Computed values

At the LDA level, Ti3MgN2 (P63/mmc, #194) shows a density of states within about 0.4 eV of the Fermi level of 0.523 states/eV per atom.
At the PBEsol level, Tl2SnPbSe3 (Cm) (on the lattice of Tl2SnPbS3) shows a density of states within about 0.2 eV of the Fermi level of 0.061 states/eV per atom.
Experiment gives unstrained Y2S3 (monoclinic, P21/m) a band gap of 2.58 eV. At the M08-HX level, Y2S3 (C2/m, #12) (lattice parameters set to Sc2S3 values) shows a theoretical smallest direct gap of 4.551 eV.
At the r²SCAN level, Mo2B3 (Imm2, #44) shows an electron-phonon coupling constant λ of 0.499 and an electrons' mean free path at 300 K of 6.988 nm.
At the WC level, LiMn2IO6 (R3) shows a largest spin moment on one atom of 4.225 μB.
At the PBEsol level, Ba2Sr2P2O (I4/mmm) shows a theoretical smallest direct gap of 0.492 eV.
According to PBEsol, FrAgCu2TeSe (Cm) (1 + 1 superlattice) has a formation energy of -0.27 eV per atom.
According to PBEsol, Cu2Te2S (C2/m, #12) (ε_biax = -1.5% in the (001) plane) has a density of states within about 0.2 eV of the Fermi level of 0.496 states/eV per atom, an energy relative to the unstrained cell of 1.294 meV/atom and a mean in-plane stress, positive in tension of -0.633 GPa.
According to r²SCAN+D3(BJ), YZrInGa (F-43m, #216) has a density of states within about 0.2 eV of the Fermi level of 1.084 states/eV per atom and a mean Fermi velocity of 3.198 10⁵ m/s.
According to HSE06, AlBAs2 (R3m, #160) ([1-100] axis strained uniaxially by -1%) has a theoretical band gap of 1.02 eV.
At the optB88-vdW level, ZrGeO4 (I41/amd, #141) (+1% biaxial strain in (001), no Poisson relaxation) shows an energy relative to the unstrained cell of 2.991 meV/atom and a mean in-plane stress, positive in tension of 3.809 GPa.
Experimentally, TeO2 (P41212) has an electronic permittivity of 5.38 (alpha, tetragonal paratellurite, single crystal, along c, 300 K, FT-IR reflectance), a refractive index of 2.26 (at 633 nm) and a size of the birefringence of 0.16 (paratellurite, single crystal, at 589 nm). According to LDA, α-TeO2 has a mean electronic relative permittivity of 5.475, a long-wavelength refractive index (mean over directions) of 2.340 and a birefringence (extraordinary less ordinary index) of 0.162.
In experiments on unstrained ZrS3 (P21/m), the band gap is 2.0 eV (roughly, at an unstated temperature). At the rev-vdW-DF2 level, ZrS3 (P21/m, #11) (under uniaxial strain of +2.25% in the [100] direction, other dimensions fixed) shows a theoretical band gap of 1.09 eV.
At the PBEsol level, Nb2Cr3Mo (R-3m) shows a lowest optical phonon at the zone centre (negative if imaginary) of 158.2 cm⁻¹.
At the r²SCAN level, CsRbOsO2F4 (Cm) (-3% biaxial strain in the (001) plane) shows a lowest optical phonon at the zone centre (negative if imaginary) of 56.72 cm⁻¹, a mean electronic relative permittivity of 2.617 and a long-wavelength refractive index (mean over directions) of 1.618.
According to r²SCAN, MgCd5S6 (Cm) (-2.4% biaxial strain in the (010) plane) has a lattice constant a of 6.981 Å, a lattice constant b of 12.70 Å, a lattice constant c of 6.981 Å, a density of 4.430 g/cm³, a mean distance to the nearest neighbour of 2.485 Å and a shortest distance from Cd to its first shell of neighbours of 2.519 Å.